Computed values

formula  space group  system  functional  remark  magnetic moment per atom [μB per atom]  experiment
Mn-Ir compound Mn3Ir  I4/mmm, No. 139  -  vdW-DF2  -  0.33  -
U3RuRh2Sn3  P-6  +1% biaxial strain in the (0001) plane  BEEF-vdW  -  0.68  -
W-Ir-Co compound WIrCo2  Cmcm, No. 63  (010) in-plane biaxial strain of +1.6%  PBEsol+SOC  -  0.15  -
Magnéli phase O17V9  -  (001) in-plane biaxial strain of +1.5%  DFT (LDA)  -  0.42  -
iron silver zinc oxide (FeAg2ZnO4)  P2/m, No. 10  collinear up-up-down state  DFT-r2SCAN  -  0.15  -
cobalt nitride (Co3N)  P6_322, No. 182  -  DFT-HSE06  -  1.00  -
cesium uranium gold telluride (CsUAuTe3)  Cmcm, No. 63  -  DFT-r2SCAN  -  0.33  -
Hf-Zr-Ru-Co compound HfZrRuCo  F-43m, No. 216  -  MS0  -  0.29  -
Ru-Co compound Ru3Co2  I4/mmm, No. 139  uniaxial strain ε = +2.4% along [001]  DFT-HSE06  doubtful: the cells may be in different spin or electronic states, so their differences needn't come from the stated change  1.22  -
cesium ruthenium iodide (Cs2RuI6)  Fm-3m, No. 225  -  DFT (LDA)  doubtful: the smearing may have much effect on the result  0.22  -
Mg6MnAs2  P-62m  -  TPSS  -  0.42  -
gadolinium cobalt germanide (GdCo2Ge2)  I4/mmm, No. 139  -  WC  -  0.00  -
Na2Fe2OSe2  I4/mmm  spins 90° spiral  DFT (LDA)  -  0.00  -
FePbGe  Ima2  -  DFT-PBEsol  -  0.54  -
MoPt2S12Ti2W  C2, No. 5  -  r2SCAN+rVV10  -  0.14  -
silver nickel vanadium sulfide (AgNi2VS4)  P-42m, No. 111  (001) in-plane biaxial strain of -1%  DFT-HSE06  -  0.25  -
Mn2MoS4Se2  P3m1, No. 156  -  r2SCAN+rVV10  -  0.67  -
Co-In-Ag-Al compound Co2InAg3Al4  Amm2, No. 38  -  DFT-PBEsol  -  0.08  -
cubic BaFeO3  -  uniaxial strain ε = +1.2% along [001]  DFT (LDA)  -  0.70  unstrained BaFeO3 (cubic perovskite, Pm-3m): saturation moment per atom = 0.7 μB (powder, in a saturating field, magnetisation)
silver iron oxide (AgFeO2)  P6_3/mmc, No. 194  moments alternating up-down-up-down  DFT-PBEsol  -  0.00  -
Hf-Cr-Ru-Al compound HfCrRuAl  F-43m, No. 216  (111) in-plane biaxial strain of +0.8%  rSCAN  -  0.75  -
calcium iron lead oxide (Ca3Fe2PbO9)  P-3m1, No. 164  -  DFT-PBEsol  -  0.39  -
B2 CoSi  -  -  WC  -  0.24  -
silver chromium gallium oxide (Ag2CrGaO4)  C2/m, No. 12  -  DFT-HSE06  -  0.00  -